crystal & symmetry & case & theory & result & experiment \\
\hline
perovskite-type Sc3InB & - & - & PBEsol & density 4.335 g/cm³; mean distance to the nearest neighbour 2.511 Å; lattice constant a 4.638 Å; mean distance from the B site to its 6 nearest neighbours 2.319 Å & a = 4.56 Å (diffraction) \\
CaAlSiH & P3m1, #156 & - & HSE06 & calculated smallest direct gap 1.716 eV & - \\
B2 ZrRu & - & - & MS2 & calculated band gap 0.00 eV & - \\
LiC & Immm, #71 & 2 GPa & PET-OMat-S+D3(BJ) (machine-learned potential) & volume 10.6 Å³ per atom & LiC (Immm) at ambient pressure: volume = 11.99 Å³/atom (diffraction) \\